Computed values

Calculations on CaCl2 [P42/mnm] with r²SCAN+D3(BJ) yield an average volume per atom of 28.0 A^3/atom. Measurements on CaCl2 (Pnnm) find a volume of 28.09 Å³/atom (diffraction).